DFT results

DFT (PBEsol) predicts that Ga2Sb2Se3Te3 (space group C2/m) has a DOS within ~0.2 eV of E_F of 0.266 states/eV per atom.
DFT (PBE) gives Zn6S3Te2Se (space group P31m) a hole effective mass (harmonic mean over directions) of 0.271 m_0, a modulus of rigidity (Hill average) of 26.61 GPa, an isotropic Young's modulus in the Voigt–Reuss–Hill (VRH) scheme of 68.76 GPa, a second-order elastic constant C11 of 91.76 GPa and a second-order elastic constant C12 of 39.35 GPa.
DFT (PBE) predicts that VGaCGe (space group R3m) has a ΔH_f of 0.32 eV atom⁻¹.
DFT (r2SCAN) predicts that In2SrBaO5 (space group Cc) (remark: doubtful) has a hole effective mass (harmonic mean over directions) of 0.725 m_0.
MACE-MPA-0 (machine-learned potential) gives α-MoSi2 (space group I4/mmm) (remark: without LO-TO splitting) a highest Γ-point phonon frequency of 387 cm⁻¹. Measurements on it find a highest zone-centre phonon of 440 cm⁻¹ (Raman scattering).
DFT (PBE) gives rutile GeO2 (space group P4_2/mnm) (+1% strain applied along the [001] axis) a hole effective mass (harmonic mean over directions) of 1.402 m_0, an E(ε) − E(0) of 1.108 meV atom⁻¹ and a uniaxial tensile stress (negative in compression) of 3.555 GPa.
DFT (r2SCAN) predicts that CuLiCl2 (space group R-3m) has a mean atomic volume of 16.6 Å³ per atom.
DFT (PBE) gives ZnCdS2 (space group R3m) (under +2.25% shear between [11-20] and [1-100]) (remark: doubtful: the differences between the cells may be largely numerical noise or rounding) a CBM effective mass of 0.14 m_0.